{"formula": "In2Ga2BAlAs6", "sg": "Cm, #8", "xc": "PET-MAD-S 1.6 (machine-learned potential)", "shear modulus (Hill average) [GPa]": 39.95, "Young's modulus (Hill average) [GPa]": 100.1, "highest zone-centre vibration of the computed cell [cm⁻¹]": 574.7, "energy of mixing from In2Ga3AlAs6 and In2B3AlAs6 in the Cm structure [meV/atom]": 9.942}
{"formula": "In3P2As", "sg": "I-4m2, #119", "xc": "r2SCAN", "shear modulus (Hill average) [GPa]": 32.40, "Young's modulus (Hill average) [GPa]": 83.29, "elastic constant C11 [GPa]": 115.2, "elastic constant C12 [GPa]": 28.34, "elastic constant C13 [GPa]": 50.59, "elastic constant C33 [GPa]": 92.80}
{"formula": "Co3RhAg2Cu2", "sg": "P1", "xc": "MACE-MPA-0 (machine-learned potential)", "shear modulus (Hill average) [GPa]": 46.55, "Young's modulus (Hill average) [GPa]": 125.7, "highest zone-centre vibration of the computed cell [cm⁻¹]": 237.3, "energy of mixing from Co2AgCu and Rh2AgCu in the Cm structure [meV/atom]": -17.22, "Poisson's ratio (Hill average)": 0.350, "longitudinal speed of sound in a polycrystal [km/s]": 4.593}
{"formula": "BaSrSn2O4", "sg": "P21, #4", "xc": "SevenNet-l3i5+D3(BJ) (machine-learned potential)", "shear modulus (Hill average) [GPa]": 21.35, "Young's modulus (Hill average) [GPa]": 55.18, "highest zone-centre vibration of the computed cell [cm⁻¹]": 467.8, "energy of mixing from BaSnO2 and SrSnO2 in the P21/c structure [meV/atom]": 12.98, "Poisson's ratio (Hill average)": 0.292, "longitudinal speed of sound in a polycrystal [km/s]": 3.524}
{"formula": "SrCaPd2In", "sg": "Cc, #9", "xc": "SevenNet-0 (machine-learned potential)", "shear modulus (Hill average) [GPa]": 13.66, "Young's modulus (Hill average) [GPa]": 37.61, "highest zone-centre vibration of the computed cell [cm⁻¹]": 155.7, "energy of mixing from Sr2Pd2In and Ca2Pd2In in the C2/c structure [meV/atom]": 7.766, "Poisson's ratio (Hill average)": 0.377, "longitudinal speed of sound in a polycrystal [km/s]": 3.380}
{"formula": "Mg2ZnSi3N6", "sg": "Cm", "xc": "PET-OMat-S+D3(BJ) (machine-learned potential)", "shear modulus (Hill average) [GPa]": 87.18, "Young's modulus (Hill average) [GPa]": 221.6, "highest zone-centre vibration of the computed cell [cm⁻¹]": 1029, "energy of mixing from ZnSiN2 and MgSiN2 in the R3m structure [meV/atom]": -10.09}
{"formula": "rhombohedral LaAlO3", "sg": "R-3c", "xc": "SevenNet-0 (machine-learned potential)", "shear modulus (Hill average) [GPa]": 59.96, "Young's modulus (Hill average) [GPa]": 161.2, "elastic constant C11 [GPa]": 259.0, "elastic constant C12 [GPa]": 164.1, "elastic constant C13 [GPa]": 94.64, "elastic constant C33 [GPa]": 331.5, "experimental value": "C11 = 337 GPa (Brillouin scattering and ultrasound), C12 = 151 GPa (Brillouin scattering and ultrasound), C13 = 93 GPa (Brillouin scattering and ultrasound), C33 = 411 GPa (Brillouin scattering and ultrasound)"}
{"formula": "W5Mo3", "sg": "C2/m, #12", "xc": "MACE-MPA-0 (machine-learned potential)", "shear modulus (Hill average) [GPa]": 138.6, "Young's modulus (Hill average) [GPa]": 366.8, "Poisson's ratio (Hill average)": 0.324}